Calculated properties

ZrSiC2 (P63mc), -1.5% biaxial strain in the (0001) plane by M11 -> computed bandgap energy 5.80 eV
HgPtCl6 (C2/m), -3% uniaxial strain along [001] by HSE06+D3 -> computed bandgap energy 2.57 eV
Cs3NaMoWO8 (P3m1) by hybrid DFT (HSE06) -> computed bandgap energy 6.20 eV
YIn (Pm-3m), on the lattice of YAg by hybrid DFT (HSE06) -> computed bandgap energy 0.00 eV
KSbS2 (C2/c) by MVS -> computed bandgap energy 2.14 eV; vs measured: band gap = 1.67 eV (polycrystal, 300 K, database entry flagged as not calculated)
PtV2S4Se2 (C2/m) by BEEF-vdW -> computed bandgap energy 0.00 eV
Sr2TaNO3 (Cmcm) by DFT-PBEsol -> computed bandgap energy 0.98 eV
wurtzite GaN (P63mc), +2.25% shear strain between [1-100] and [11-20] by PBEsol+D4 -> computed bandgap energy 1.92 eV; vs measured: unstrained GaN (wurtzite, P63mc): band gap = 3.3 eV
Ba2Cu3AgO4 (C2/m), +1% uniaxial strain along [010] by DD-RSH-CAM+SOC -> computed bandgap energy 3.61 eV
Al3As2Sb (P3m1) by WC -> computed bandgap energy 0.62 eV
Ba2La4SO7 (R3m) by DFT-PBEsol -> computed bandgap energy 3.42 eV
Ca2ScAuO6 (Fm-3m) by DFT (r2SCAN) -> computed bandgap energy 2.17 eV